Computed values

In the lab, unstrained Cu2GeHgS4 (I-42m) shows a volume of 19.84 Å³/atom (diffraction).
Task: estimate the DFT (r2SCAN) result for stannite Cu2GeHgS4 (-2% biaxial strain in the (110) plane).
Answer: volume per atom 19.4 Å³/atom

Task: estimate the DFT (PBEsol) result for FeNbNi (Pma2, #28).
Answer: volume per atom 12.5 Å³/atom

Task: estimate the hybrid DFT (HSE06) result for CoPd7 (Fm-3m, #225).
Answer: volume per atom 14.8 Å³/atom

Measurements on MgO3V (Cmmm) find a volume of 13.88 Å³/atom (diffraction).
Task: estimate the hybrid DFT (HSE06) result for MgO3V (R-3, #148) (spins alternating (10-10) planes).
Answer: volume per atom 9.9 Å³/atom

Task: estimate the PET-OMat-S (machine-learned potential) result for Ti2CoNiSi2 (R3m).
Answer: volume per atom 14.8 Å³/atom

Q: What does DFT (r2SCAN) give for InScSe3 (P2/m, #10)?
A: The volume per atom is 31.2 Å³/atom.

Q: What does PET-OMAD-S (machine-learned potential) give for CaGeHg2 (Fm-3m, #225)?
A: The volume per atom is 22.5 Å³/atom.

Task: estimate the SevenNet-0 (machine-learned potential) result for Br2ClCs2Hg2I3 (Pm, #6) (+0.8% uniaxial strain along [001]) (remark: doubtful: it relaxed to a cell whose proportions differ from the given one's by over 8%).
Answer: volume per atom 50.2 Å³/atom

Q: What does PET-MAD-S 1.6 (machine-learned potential) give for KSeO4 (P-1) (+2.25% uniaxial strain along [100])?
A: The volume per atom is 17.2 Å³/atom.

Q: What does r2SCAN+rVV10 give for AuFePd3 (Cmcm, #63)?
A: The volume per atom is 14.8 Å³/atom.

In experiments on C10H10O4S2 (P-1) at ambient pressure, the volume is 10.29 Å³/atom (296 K, diffraction).
Q: What does rVV10 give for C10H10O4S2 (P-1, #2) (at 8 GPa)?
A: The volume per atom is 7.9 Å³/atom.

Q: What does DFT (r2SCAN) give for In5Br4I (C2/m)?
A: The volume per atom is 37.3 Å³/atom.

Task: estimate the DFT-LDA result for tin ditelluride (SnTe2) (Pa-3, #205) (started as pyrite).
Answer: volume per atom 34.1 Å³/atom

Q: What does MS0 give for PbZn4S5 (I-4m2)?
A: The volume per atom is 22.3 Å³/atom.

Q: What does PET-OMat-S (machine-learned potential) give for AgPt7 (Fm-3m, #225)?
A: The volume per atom is 15.7 Å³/atom.

Task: estimate the DFT-LDA result for SrTi2HfO6 (P4/mmm) (at 4 GPa).
Answer: volume per atom 10.9 Å³/atom